First-principles data

formula & space group & case & functional & remark & result & observed \\
\hline
Co & Pm3̄n & - & hybrid DFT (HSE06) & - & calculated band gap 0.00 eV & Co (P63/mmc): band gap 0 eV (a metal, no gap) \\
MgSO4 & Pmn21 & - & DFT-PBEsol & without LO-TO splitting & top optical phonon 1184 cm-1 & MgSO4 (Pnma): highest zone-centre phonon 1256 cm⁻¹ (powder, Raman spectroscopy) \\
CsSe₂Y & R3̄m & - & PET-OMAD-S (machine-learned potential) & without LO-TO splitting & top optical phonon 207 cm-1 & - \\
GeN₄SiSr₂ & I4̄ & - & DFT-PBEsol & - & lowest optical phonon at the zone centre (negative if imaginary) 130.3 cm⁻¹; mean electronic relative permittivity 5.481; long-wavelength refractive index (mean over directions) 2.341; birefringence (extraordinary less ordinary index) -0.098 & - \\
InMgSc₂ & Cmcm & - & hybrid DFT (HSE06) & - & elastic Debye temperature 350.0 K & - \\
AuTa₃Zn₂ & P4/mmm & constrained to the Ta₃CuZn₂ lattice & PET-OMat-S (machine-learned potential) & without LO-TO splitting & top optical phonon 246 cm-1 & - \\
Cs₄P₂Zn & R3̄m & - & MACE-MPA-0+D3(BJ) (machine-learned potential) & - & elastic constant C11 22.47 GPa; elastic constant C12 8.21 GPa; elastic constant C13 9.27 GPa; elastic constant C33 33.81 GPa; elastic constant C44 -9.30 GPa; highest zone-centre vibration of the computed cell 439.0 cm⁻¹ & - \\
In2Ga2AsP2Sb & P2 & -2% biaxial strain in the (100) plane & MACE-MPA-0 (machine-learned potential) & - & lowest optical phonon at the zone centre (negative if imaginary) 53.30 cm⁻¹ & - \\
CdSe₂TeZn₂ & Cmc2₁ & - & MVS & - & calculated band gap 2.54 eV & - \\
Cd₂Mg₃O₆Zn & P1 & - & DFT-PBEsol & - & volume 13.1 Å³/atom & - \\
CaGeRu₂Si & I4mm & - & hybrid DFT (HSE06) & - & calculated band gap 0.00 eV & - \\
CuHgNaSe₄Sn & I4̄ & -1.2% (110) biaxial strain & vdW-DF-C09 & - & volume 27.2 Å³/atom & - \\
GeLu₂MgO₆ & R3 & +1.2% (0001) biaxial strain & DFT-PBEsol & - & energy relative to the unstrained cell 3.680 meV/atom; mean in-plane stress, positive in tension 4.384 GPa & - \\
vacancy-ordered double perovskite Br₆Rb₂Te & - & - & PBEsol+D3 & - & calculated smallest direct gap 1.991 eV & - \\
O₁₆Sn₃Zr₅ & P1 & - & rigid-ion Morse (force field) & doubtful: the cell isn't fully relaxed & transverse speed of sound in a polycrystal 4.545 km/s; elastic Debye temperature 672.6 K & - \\
AsLaORu & P4/nmm & - & PBEsol+DMFT & - & largest lasting moment of a d shell in the paramagnet 0.089 μB; largest instantaneous moment of a d shell 1.477 μB; mass enhancement of the quasiparticles 1.141 & - \\
Ca₂Ge₃Ru₄SiSr₂ & I4mm & +2.4% equibiaxial strain in (001), other strain components zero & r2SCAN+SOC & - & density of states within about 0.4 eV of the Fermi level 0.364 states/eV per atom; energy relative to the unstrained cell 16.07 meV/atom; mean in-plane stress, positive in tension 4.695 GPa & - \\
Pd3InSn2 & Cmmm & - & HISS & - & volume 20.1 Å³/atom & - \\
As₂HfMg & C2/m & - & DFT (r2SCAN) & - & density of states within about 0.4 eV of the Fermi level 0.148 states/eV per atom & - \\
Au₂Ba₂Na₂Se₃Te & P1 & - & DFT-PBEsol & - & shear modulus (Hill average) 10.58 GPa; Young's modulus (Hill average) 28.30 GPa; highest zone-centre vibration of the computed cell 234.8 cm⁻¹; energy of mixing from NaAuBaSe2 and NaAuBaTe2 in the P2/c structure 4.993 meV/atom; Poisson's ratio (Hill average) 0.338; longitudinal speed of sound in a polycrystal 2.705 km/s & - \\
Ag₂ScZn & Fm3̄m & - & hybrid DFT (HSE06) & without LO-TO splitting & top optical phonon 218 cm-1 & - \\
BaO₈P₂Si & C2/m & -2% strain applied along the [010] axis & DFT-PBEsol & - & energy relative to the unstrained cell 3.886 meV/atom; uniaxial stress, positive in tension -5.000 GPa & - \\
ZnHfN2 & R-3m & - & PET-OMat-S (machine-learned potential) & - & energy of formation -0.98 eV/atom & - \\
FeIr3 & P4/mmm & +3.6% biaxial strain in the (110) plane, other dimensions held & DFT-PBEsol & - & density of states within about 0.4 eV of the Fermi level 1.144 states/eV per atom; highest zone-centre vibration of the computed cell 196.8 cm⁻¹; largest spin moment on one atom 2.708 μB; energy relative to the unstrained cell 74.65 meV/atom; mean in-plane stress, positive in tension 22.53 GPa & - \\